Formula, Space group, System, Functional, Result, experiment
Mn2SiO4, I-4, -, r²SCAN, calculated lowest direct bandgap 2.54 eV, -
Cl8Fe6O5, Cm, -, r2SCAN+U, V/N 21.9 Å³/atom, -
GeSiO4, R3, -, r²SCAN, calculated band gap 5.28 eV, -
MnInCrS4, Imma, -, r²SCAN, mass density 4.10 g/cm3; energy above the lowest-energy combination of other phases 22 meV per atom; cohesive energy Ec 3.97 eV per atom, -
Ag2BiSe4Y, P3m1, -, HSE06, calculated lowest direct bandgap 1.41 eV, -
VPd2Be2, P4mm, -, r²SCAN, mass density 7.97 g/cm3; energy above the lowest-energy combination of other phases 63 meV per atom; cohesive energy Ec 4.49 eV per atom; DOS at the Fermi level 0.36 per eV per atom, -
phosphorus, I-43d, -, GGA-PBE, formation energy 0.45 eV per atom, P (phase not stated): formation enthalpy -4.2 kcal/mol (relative to solid P4)
B20 RhSn, -, -, r²SCAN, formation energy -0.46 eV per atom, -
Ni6O11V2, R-3, -, r2SCAN+U, mass density 4.67 g/cm3, -
CaNi4Si2, P4_2/mnm, -, r²SCAN, V/N 13.2 Å³/atom, -
LiEu2N, R-3m, -, r²SCAN, largest site-resolved magnetic moment 6.63 Bohr magnetons; saturation magnetization 1.68 T; spin polarization ratio at the Fermi energy (absolute value) 76 %; energy advantage of parallel spin alignment over the best alternative arrangement 16 meV per magnetic atom, -
AlCuLi4S4, P2_1/m, -, GGA-PBE, mass density 2.50 g/cm3; cohesive energy Ec 3.70 eV per atom, -
Pb2SbTe4Tl, R3m, -, HSE06, calculated band gap 0.49 eV, -
CdSiP2, I-42d, -, HSE06, calculated lowest direct bandgap 2.02 eV; mass density 3.96 g/cm3; energy above the lowest-energy combination of other phases -105 meV per atom, "smallest direct gap 2.75 eV (chalcopyrite, 300 K, electroreflectance), density 4 g/cm³ (chalcopyrite)"
Ag3P2Rb3, R-3m, -, HSE06, calculated band gap 2.08 eV, -
zircon-type scandium vanadate, -, -, r2SCAN+U, V/N 11.7 Å³/atom, "volume 11.79 Å³/atom (296 K, diffraction)"
Co2CsKO4, P4mm, -, r2SCAN+U, formation energy -1.38 eV per atom, -
Ba2AuAs, Cmcm, -, r²SCAN, V/N 37.3 Å³/atom, -
AlF6Lu, P312, -, HSE06, calculated band gap 9.97 eV, -
cesium tetrafluoroarsenate(III), C2, -, HSE06, calculated band gap 6.22 eV, -
Br6LaLiRb2, Fm-3m, -, r²SCAN, V/N 35.4 Å³/atom, -
CuO8P2Sr2, C2/m, -, r²SCAN, calculated lowest direct bandgap 1.93 eV, -
LiCuO2, C2/m, -, r2SCAN+rVV10, rigidity modulus 52 GPa; E-modulus 132 GPa, -
BOsY, Pnma, non-spin-polarized, r²SCAN, V/N 17.8 Å³/atom, -